DFT results

wurtzite MgTe, I replacing Te, -0.5% biaxial strain in the (0001) plane, 1/18 doping by HSE06 => computed widest gap near the Fermi level 2.817 eV, computed gap between filled and empty levels 0.000 eV, net spin moment of the cell 1 μB, largest spin moment on one atom 0.014 μB; vs experiment: undoped MgTe (β, wurtzite, P63mc): band gap 3.49 eV (direct)
InGaSe$_{2}$ (indium gallium selenide), two-dimensional crystal, with +2% equibiaxial strain applied in the sheet plane by HSE06@PBE => computed widest gap near the Fermi level 2.038 eV, computed gap between filled and empty levels 2.038 eV
ZnS (zinc sulfide) (space group Cm) by HSE06@PBE => computed widest gap near the Fermi level 3.448 eV, computed gap between filled and empty levels 3.448 eV; vs experiment: ZnS (sphalerite, F-43m): band gap 3.7 eV (0 K)
AgCuGa2Se4 (space group I-4) by BLYP => computed widest gap near the Fermi level 0.310 eV, computed gap between filled and empty levels 0.310 eV
Bi2Sb2S3Te3 (space group Cm), neutral S vacancy (site 1 of 3), 30-atom cell by HSE06@PBE => computed widest gap near the Fermi level 0.292 eV, computed gap between filled and empty levels 0.292 eV
NaYF4 (space group R-3m), O substituting for F (10-fold site), 25% O by HSE06@PBE => computed widest gap near the Fermi level 4.967 eV, computed gap between filled and empty levels 2.920 eV, net spin moment of the cell 1 μB, largest spin moment on one atom 0.472 μB
InGa3As4 (space group Cm), P substituting for As (site 1 of 8), 1 in 24 by HSE06 => computed widest gap near the Fermi level 0.792 eV, computed gap between filled and empty levels 0.792 eV; vs experiment: In0.25Ga0.75As (alloy, F-43m): band gap 1.18 eV (film, strained on GaAs, optical measurement)
Ba$_{6}$N$_{2}$SbBi (space group P$\bar{6}$m2) by PBE => computed widest gap near the Fermi level 0.838 eV, computed gap between filled and empty levels 0.838 eV
Hf2S3Se (space group P3m1) by r2SCAN => computed widest gap near the Fermi level 0.865 eV, computed gap between filled and empty levels 0.865 eV
Al4AsSb3 (space group I-42m), neutral Sb-on-As antisite, 32-atom cell by LAK => computed widest gap near the Fermi level 1.603 eV, computed gap between filled and empty levels 1.603 eV
La4MgOS6 (space group P63mc), neutral S vacancy (3-fold site), 24-atom cell by HSE06 => computed widest gap near the Fermi level 2.199 eV, computed gap between filled and empty levels 0.843 eV
Li$_{4}$H$_{8}$O$_{4}$Br$_{3}$Cl (space group Pm), Ni replacing Li (site 3 of 3), x_Ni = 12.5% by PBE+U (remark: doubtful) => computed widest gap near the Fermi level 1.252 eV
MnZn2Te3 (space group Cm), Bi substituting for Te (next to 2 Mn and 2 Zn), 1 in 18 by PBE0 => computed widest gap near the Fermi level 1.227 eV, computed gap between filled and empty levels 1.126 eV, net spin moment of the cell 1 μB, largest spin moment on one atom 4.449 μB
InGa$_{3}$O$_{6}$ (indium gallium oxide) (space group Cm), neutral vacant O site (site 4 of 6), supercell size: 30 atoms by PBEsol => computed widest gap near the Fermi level 1.752 eV, computed gap between filled and empty levels 1.752 eV; vs experiment: In0.5Ga1.5O3 (alloy, monoclinic beta-Ga2O3 type (dominant), C2/m): band gap 4.55 eV (film)
Al$_{3}$GaN$_{4}$ (aluminum gallium nitride) (space group Pm$\bar{3}$m), neutral N self-interstitial, supercell size: 32 atoms by HSEsol => computed widest gap near the Fermi level 2.023 eV, computed gap between filled and empty levels 0.000 eV, net spin moment of the cell 1 μB, largest spin moment on one atom 0.245 μB; vs experiment: Al0.75Ga0.25N (alloy, wurtzite, P63mc): band gap 5.25 eV (film, 300 K, deep-UV photoluminescence)
In$_{3}$GaP$_{4}$ (indium gallium phosphide) (space group Amm2), Ti replacing In (site 2 of 2), 1/12 substitution by HSE06 (remark: doubtful) => computed widest gap near the Fermi level 1.207 eV; vs experiment: In0.75Ga0.25P (P63mc): band gap 1.6 eV (nanostructure, 10 K, photoluminescence assigned to band-to-band emission)
SnSi$_{5}$C$_{6}$ (space group P3m1) by LDA => computed widest gap near the Fermi level 0.763 eV, computed gap between filled and empty levels 0.763 eV
MgZnGeO4 (space group Imma), Au substituting for Zn, 1 in 4 by revPBE+D3(BJ) => computed widest gap near the Fermi level 0.504 eV, computed gap between filled and empty levels 0.000 eV
HfSeS (space group Cm), Sb replacing Se (site 1 of 2), x_Sb = 5.56% by PBE+D3(BJ) => computed widest gap near the Fermi level 0.212 eV, computed gap between filled and empty levels 0.000 eV
MgCdZnS$_{3}$ (magnesium cadmium zinc sulfide) (space group P3m1) by HSE06 => computed widest gap near the Fermi level 1.881 eV, computed gap between filled and empty levels 1.881 eV
tetragonal HfO$_{2}$, Sn replacing Hf, 1/8 substitution by PBE0@PBE => computed widest gap near the Fermi level 6.592 eV, computed gap between filled and empty levels 6.592 eV; vs experiment: undoped HfO2 (phase not stated): band gap 5.6 eV
HfZrN$_{2}$Cl$_{2}$, In replacing Zr in a sheet, 1/4 substitution by PBEsol => computed widest gap near the Fermi level 1.589 eV, computed gap between filled and empty levels 0.458 eV
MgZnO$_{2}$ (magnesium zinc oxide) (space group R3m), Cl replacing O (next to 3 Mg and 1 Zn), biaxial ε$_{∥}$ = +3% in (0001) ({111} in cubic indices), 1/14 substitution by PBE => computed widest gap near the Fermi level 1.446 eV, computed gap between filled and empty levels 0.000 eV; vs experiment: MgZnO2 (alloy, P63mc): band gap 4.5 eV (film)
K2PtCl4 (space group P4/mmm), platinum-site antimony (Sb_Pt), 1 of 4 replaced by PBE0@PBE => computed widest gap near the Fermi level 2.378 eV, computed gap between filled and empty levels 2.378 eV, net spin moment of the cell 1 μB, largest spin moment on one atom 0.298 μB
CdZn$_{2}$O$_{3}$ (cadmium zinc oxide) (space group P6$_{3}$mc) by B3LYP => computed widest gap near the Fermi level 2.029 eV, computed gap between filled and empty levels 2.029 eV
Zn$_{4}$Te$_{2}$SeS (space group P$\bar{4}$2m), neutral S antisite on the Se site, supercell size: 32 atoms by GLLB-SC => computed widest gap near the Fermi level 1.806 eV, computed gap between filled and empty levels 1.806 eV
TiSiO$_{4}$ (space group Cmmm) by PBE0 => computed widest gap near the Fermi level 3.398 eV, computed gap between filled and empty levels 3.398 eV
MgAlInTiN$_{4}$ (space group P3m1) by PBEsol => computed widest gap near the Fermi level 0.378 eV, computed gap between filled and empty levels 0.378 eV
GaAl$_{2}$N$_{3}$ (gallium aluminum nitride) (space group P6$_{3}$mc) by r2SCAN => computed widest gap near the Fermi level 3.693 eV, computed gap between filled and empty levels 3.693 eV; vs experiment: GaAl2N3 (alloy, P63mc): band gap 4.87 eV (film, optical transmittance and reflectance)
Mg3ZnO4 (space group R-3m), neutral Mg vacancy (site 1 of 2), 32-atom cell by PBEsol => computed widest gap near the Fermi level 3.192 eV, computed gap between filled and empty levels 0.000 eV
Ta$_{2}$O$_{5}$ (tantalum oxide) (space group Cmmm), Cl replacing O (site 3 of 3), 1/20 substitution by r2SCAN => computed widest gap near the Fermi level 2.916 eV, computed gap between filled and empty levels 0.000 eV; vs experiment: undoped Ta2O5 (phase not stated): band gap 4.2 eV (300 K)
Ga$_{5}$PAs$_{4}$ (space group Cm), neutral vacant Ga site (next to 2 As and 2 P), supercell size: 30 atoms by PBEsol+D3 => computed widest gap near the Fermi level 0.659 eV, computed gap between filled and empty levels 0.000 eV; vs experiment: undoped Ga5PAs4 (alloy, F-43m): band gap 1.62 eV (300 K)